Calculated properties

Task: estimate the DFT (r2SCAN) result for SrCo3O6 in C2/m, No. 12.
Answer: E_form -1.7 eV atom⁻¹

Q: What does r²SCAN+rVV10 give for (HI)(I2) in P-1, No. 2?
A: The E_form is 0.0 eV atom⁻¹.

Task: estimate the r²SCAN+U result for Ag2Mn2Fe(PO4)3 in C2.
Answer: E_form -2.1 eV atom⁻¹

Task: estimate the DFT (r2SCAN) result for La3Se4 in I-43d.
Answer: E_form -2.3 eV atom⁻¹
In experiments on La3Se4 (I-43d), the formation enthalpy is -1340 kJ/mol (298 K).

Q: What does r²SCAN+rVV10 give for Sb4Se3S3 in Pmc21?
A: The E_form is -0.3 eV atom⁻¹.

Task: estimate the DFT (r2SCAN) result for Ti3HgC2 in P63/mmc, No. 194.
Answer: E_form -0.8 eV atom⁻¹

Q: What does r²SCAN+U give for BaV4O9 in P4/n, No. 85?
A: The E_form is -2.6 eV atom⁻¹.

Q: What does DFT (r2SCAN) give for γ-Sr2GeSe4?
A: The E_form is -1.5 eV atom⁻¹.

Q: What does DFT (r2SCAN) give for ordered Ga0.25Al0.75N in Pm, No. 6?
A: The E_form is -1.4 eV atom⁻¹.

Q: What does DFT-PBEsol give for Ti2ZnN in P63/mmc, No. 194?
A: The E_form is -1.1 eV atom⁻¹.

Task: estimate the r²SCAN+U result for Li2VF5 in C2/c, No. 15.
Answer: E_form -3.2 eV atom⁻¹

Q: What does DFT (r2SCAN) give for chalcopyrite lithium gallium telluride?
A: The E_form is -0.7 eV atom⁻¹.

Task: estimate the DFT (r2SCAN) result for MgNi2O4 in I41/amd, No. 141.
Answer: E_form -1.6 eV atom⁻¹

Q: What does DFT (r2SCAN) give for CaNi2P4 in Fddd, No. 70?
A: The E_form is -0.7 eV atom⁻¹.

Task: estimate the DFT (r2SCAN) result for HfCrSi in Pnma, No. 62.
Answer: E_form -0.6 eV atom⁻¹

Task: estimate the DFT (r2SCAN) result for SrCu6As4 in P-6m2.
Answer: E_form -0.2 eV atom⁻¹

Task: estimate the DFT (r2SCAN) result for NdFe12B6 in R-3m, No. 166.
Answer: E_form -0.2 eV atom⁻¹

Task: estimate the r²SCAN+rVV10 result for C2S4O6F4 in P21/c, No. 14.
Answer: E_form -0.8 eV atom⁻¹

Q: What does DFT (r2SCAN) give for RuB in F-43m?
A: The E_form is 0.5 eV atom⁻¹.

Task: estimate the r²SCAN+U result for Fe6Ti4O15 in P-1.
Answer: E_form -2.4 eV atom⁻¹

Q: What does hybrid DFT (HSE06) give for SrAlSiN3 in P21?
A: The E_form is -1.3 eV atom⁻¹.

Task: estimate the DFT (r2SCAN) result for ZnSnAs2 (zinc tin arsenide) in R-3m, No. 166.
Answer: E_form 0.0 eV atom⁻¹
In experiments on ZnSnAs2 (I-42d), the formation enthalpy is -58.6 kJ/mol.

Task: estimate the rev-vdW-DF2 result for Bi8Te3 in R-3m, No. 166.
Answer: E_form -0.1 eV atom⁻¹

Task: estimate the r²SCAN+rVV10 result for ordered CdSe0.75S0.25 in Pmn21, No. 31.
Answer: E_form -0.7 eV atom⁻¹